Calculated properties

## Cl4 K1 Tl1 (I4_1/a)
r²SCAN results
formation energy: -1.38 eV atom⁻¹

## Zr2MoCu, (110) film, about 7 Å thick, with Zn for the outermost Cu
r²SCAN results
average DOS within approximately ±0.2 eV of the Fermi level: 0.926 states/eV per atom

## Ni2AgSi (P4/mmm), (110) surface, 3.9 Å film
LDA results
work function Φ: 4.88 eV

## Ba2 Si1 (Pnma)
r²SCAN results
a-axis length: 8.465 angstrom
b-axis lattice constant: 5.410 angstrom
unit cell dimension c: 10.12 angstrom
lab value: a = 8.43, b = 5.4, c = 9.88 Å (diffraction, on the paper's own axes)

## As4 Au1 Ba2 Cu3 (P-4m2), Au_Cu (q = 0) (4-fold site), 40 atoms/cell
HSE results
average DOS within approximately ±0.4 eV of the Fermi level: 0.311 states/eV per atom

## Ir1 La1 Zn11 (P-1), O_i (q = 0), 26-site supercell, all Δμ = 0 relative to the elemental phases
HSE results
remark: doubtful: it includes the strain energy of another functional's geometry
formation energy: -2.06 eV

## Sc1 Y1 Zn6 (P4/mmm)
LDA results
average DOS within approximately ±0.4 eV of the Fermi level: 0.308 states/eV per atom

## MgZn2Se3 (I-4m2), (100) surface, 6.1 Å film
r²SCAN results
electron affinity (EA): 3.42 eV

## Hg1 Mg2 Se5 Zn2 (R3m), (11-20) surface plane, 6.2 Å thick layer
r²SCAN results
surface formation energy: 0.42 J/m2

## Ag3 Al1 Au4 (P4/mmm), (110) surface plane, 4.2 Å thick layer
PET-OMat-S (machine-learned potential) results
surface formation energy: 0.82 J/m2

## Ag1 Pd4 Sc3 (R-3m), V_Pd (q = 0) (next to 3 Ag, 6 Pd and 5 Sc), 32 atoms/cell
GGA-PBEsol results
average DOS within approximately ±0.4 eV of the Fermi level: 0.595 states/eV per atom

## La3CdO4 (Pm-3m)
r2SCAN-L results
average DOS within approximately ±0.4 eV of the Fermi level: 0.385 states/eV per atom

## Ga4As3Bi (C2), Te substituting for As (site 1 of 2), 1 in 18
PET-OMAD-S+D3(BJ) (machine-learned potential) results
substitution energy E_sub: 0.20 eV

## Mg1 S3 Zn2 (P31m), As_S (next to 4 Zn), substituted fraction x = 1/18
r²SCAN results
substitution energy E_sub: 2.75 eV

## Li1 Nb1 Te2 (P6_3/mmc), Ti_Nb, substituted fraction x = 1/8
GGA-PBEsol results
remark: doubtful
net μ_spin per cell: 0.178 μB
highest spin magnetic moment among all atomic sites: 0.046 μB

## ScPdP (Pnma), (010) surface, 7.6 Å film
HISS results
calculated E_g: 0.79 eV

## Ca1 Ni2 Pd1 (R-3m), V_Ni (q = 0), 36-site supercell, all Δμ = 0 relative to the elemental phases
HSE results
remark: doubtful: it includes the strain energy of another functional's geometry
formation energy: 1.00 eV

## Cr2 N2 Ti1 W1 (P4mm), S_N (next to 1 Cr, 1 Ti and 4 W), substituted fraction x = 1/8
vdW-DF-cx results
remark: doubtful: it includes the strain energy of another functional's geometry
substitution energy E_sub: 4.17 eV

## Br2 Ca1 Cl1 K1 (Cmcm), (100) surface plane, 8.4 Å thick layer
r²SCAN results
IP: 6.24 eV

## Gd2S3 (Pnma)
r²SCAN results
net spin moment: 2.80 Bohr magnetons per atom

## CaIrSn (P4/nmm), (100) surface, 6.6 Å film
GGA-PBEsol results
surface formation energy: 0.97 J/m2

## Al2 Cu1 Mo1 (Cmmm), Mo_Cu (q = 0), 32 atoms/cell
GGA-PBEsol results
average DOS within approximately ±0.4 eV of the Fermi level: 0.497 states/eV per atom

## Ir8 Ti1 (I4/mmm)
GGA-PBEsol results
incompressibility: 359 GPa

## 2H-WS2 (P6_3/mmc)
r2SCAN50 results
calculated maximum bandgap in the neighbourhood of the Fermi energy: 3.622 eV
calculated E_gap (HOMO-LUMO): 3.622 eV
lab value: band gap 1.4 eV (bulk, indirect)

## Ir1 Ni1 O6 Sr2 (I4/m), La_Sr, substituted fraction x = 1/8
r²SCAN results
a-axis length: 5.521 angstrom
unit cell dimension c: 7.933 angstrom
⟨d_NN⟩ (dopant site, 12-fold coordination): 2.736 angstrom
relative variation of the volume per atom: 0.183 %

## HgGeSe (P21/m), (010) surface, 4.0 Å film
HSE results
remark: doubtful: it includes the strain energy of another functional's geometry
surface formation energy: 0.06 J/m2

## InSn3 (I4/mmm), Pb substituting for In, 1 in 8
r2SCAN+rVV10+SOC results
remark: doubtful
average DOS within approximately ±0.4 eV of the Fermi level: 0.449 states/eV per atom

## β-ZrSi, Co_Si, substituted fraction x = 1/12
r²SCAN results
substitution energy E_sub: 1.36 eV

## Cr2 V1 (I4/mmm), (001) surface plane, 4.3 Å thick layer
GGA-PBEsol results
remark: doubtful
work function Φ: 3.85 eV

## Fe6 Ga6 Y1 (Immm), Y_Fe (q = 0) (site 1 of 2), 26 atoms/cell
HSEsol results
average DOS within approximately ±0.4 eV of the Fermi level: 0.382 states/eV per atom
near-E_F spin polarization: -24.21 %
net μ_spin per cell: 26.41 μB
highest spin magnetic moment among all atomic sites: 2.960 μB

## Al5 Ga2 In1 P8 (Pm), V_P (q = 0) (site 6 of 8), 32 atoms/cell
r²SCAN results
highest spin magnetic moment among all atomic sites: 0.098 μB

## Ca2Cu3InGa4 (P-4m2), neutral In-on-Ca antisite, 30-atom cell, from the pure elements
r²SCAN results
formation energy: 2.50 eV